DFT results

Task: estimate the r2SCAN+rVV10 result for WTe2 (space group Pmn21).
Answer: V/N 26.3 Å3/atom

Q: What does HSE06 hybrid DFT give for Al4GeO8 (space group C2/m)?
A: The V/N is 9.9 Å3/atom.

Q: What does r2SCAN+rVV10 give for CdZn2S3 (space group Cc)?
A: The V/N is 21.1 Å3/atom.

Task: estimate the r2SCAN meta-GGA result for AgPS (space group Pnma).
Answer: V/N 20.8 Å3/atom

Q: What does r2SCANh give for TlBa16Cu15O24 (space group Cm)?
A: The V/N is 21.3 Å3/atom.

Q: What does HSEsol give for MgMnTe2 (space group P-3m1)?
A: The V/N is 25.0 Å3/atom.

Q: What does r2SCAN meta-GGA give for Ag2HgGeTeSe3 (space group Cm)?
A: The V/N is 27.8 Å3/atom.

Q: What does r2SCAN meta-GGA give for ThAu2Si2 (space group I4/mmm)?
A: The V/N is 19.1 Å3/atom.

Task: estimate the r2SCAN meta-GGA result for VNi15Al4 (space group P4/mmm).
Answer: V/N 10.9 Å3/atom

Task: estimate the r2SCAN+rVV10 result for ZnC4H2O4·2H2O (space group P2_1/c).
Answer: V/N 8.7 Å3/atom
Experiment gives it a volume of 9.06 Å³/atom (298 K, diffraction).

Task: estimate the r2SCAN meta-GGA result for ZnNiPt2O6 (space group R3).
Answer: V/N 10.7 Å3/atom

Task: estimate the r2SCAN meta-GGA result for Ba4RuO6 (space group R-3c).
Answer: V/N 17.4 Å3/atom

Task: estimate the r2SCAN+rVV10 result for KCd2Sb2 (space group P4/nmm).
Answer: V/N 29.8 Å3/atom

Task: estimate the r2SCAN meta-GGA result for NiGa14AlO24 (space group P1).
Answer: V/N 10.4 Å3/atom

Q: What does r2SCANh give for Zn12HfGe5O24 (space group P1)?
A: The V/N is 13.4 Å3/atom.

Task: estimate the r2SCAN meta-GGA result for Sc2CoZn (space group P4/mmm).
Answer: V/N 17.1 Å3/atom

Task: estimate the HSE06 hybrid DFT result for Ho3TaO7 (space group C2221).
Answer: V/N 13.1 Å3/atom

Q: What does r2SCAN meta-GGA give for LaAu7Al5 (space group Imm2)?
A: The V/N is 17.9 Å3/atom.

Task: estimate the HSE06 hybrid DFT result for ordered CdTe0.2S0.8 (space group I-4).
Answer: V/N 27.2 Å3/atom

Task: estimate the r2SCAN+rVV10 result for CdZn2Se3 (space group Imm2).
Answer: V/N 24.2 Å3/atom

Task: estimate the r2SCAN+D4 result for La3C2 (space group R-3m).
Answer: V/N 25.7 Å3/atom

Task: estimate the r2SCAN meta-GGA result for SrCa26(O2)27 (space group I4/mmm).
Answer: V/N 12.1 Å3/atom

Task: estimate the r2SCAN+rVV10 result for InSn2Te3 (space group P-3m1).
Answer: V/N 30.9 Å3/atom

Task: estimate the r2SCAN meta-GGA result for lithium metaarsenate (LiAsO3) (space group C2/c).
Answer: V/N 11.6 Å3/atom
As measured, LiAsO3 (C2/c) has a volume of 11.80 Å³/atom (diffraction).

Task: estimate the r2SCAN+rVV10 result for Pd2AuBi (space group P4/mmm).
Answer: V/N 18.1 Å3/atom

Q: What does r2SCAN meta-GGA give for SrCa3O4 (space group R-3m)?
A: The V/N is 14.6 Å3/atom.

Task: estimate the r2SCAN+rVV10 result for Tl4PbSe3 (space group I4/mcm).
Answer: V/N 28.2 Å3/atom

Task: estimate the r2SCAN+rVV10 result for RuCd8Sn7Sb8As8 (space group P1).
Answer: V/N 30.4 Å3/atom

Task: estimate the r2SCAN meta-GGA result for MgWRu2 (space group Fm-3m).
Answer: V/N 14.5 Å3/atom

Q: What does HSEsol give for HfZrO4 (space group Cmmm)?
A: The V/N is 12.4 Å3/atom.

Task: estimate the r2SCAN+D4 result for SiSe (space group Cmc21).
Answer: V/N 24.6 Å3/atom

Task: estimate the r2SCAN meta-GGA result for Ir2AlGe2 (space group P-3m1).
Answer: V/N 15.8 Å3/atom